DFT results

AgInZrTe4 (space group Pm) | r2SCAN+rVV10 | atomic volume 32 Å³/atom
MgBeS$_{2}$ (space group Pna2$_{1}$, no. 33) | r2SCANh | atomic volume 18 Å³/atom
AlB8 (space group P-1) | r2SCAN | atomic volume 8 Å³/atom
CrMoO$_{5}$ (space group P-1, no. 2) | r2SCAN+U | atomic volume 14 Å³/atom
Mg$_{3}$TeO$_{5}$ (space group P2$_{1}$/m, no. 11) | r2SCAN+rVV10 | atomic volume 12 Å³/atom
In2SnO5 (space group P1) | r2SCAN+rVV10 | atomic volume 12 Å³/atom
CaS (space group P6$_{3}$/mmc, no. 194) | r2SCAN | atomic volume 23 Å³/atom; vs experimental value: CaS (Fm-3m): volume 23.03 Å³/atom (diffraction)
RhB (space group P6$_{3}$/mmc, no. 194) | r2SCAN | atomic volume 10 Å³/atom
inverse spinel Co$_{2}$MnO$_{4}$ (space group Imma, no. 74) | r2SCAN+U | atomic volume 10 Å³/atom
CaAl5P3 (space group P21/c) | r2SCAN | atomic volume 20 Å³/atom
MnInO(AsO$_{4}$) (space group P-1, no. 2) | r2SCAN+U+rVV10 | atomic volume 13 Å³/atom
SrRh$_{2}$O$_{4}$ (space group I4$_{1}$/amd, no. 141), ISPIN = 1 | r2SCAN | atomic volume 13 Å³/atom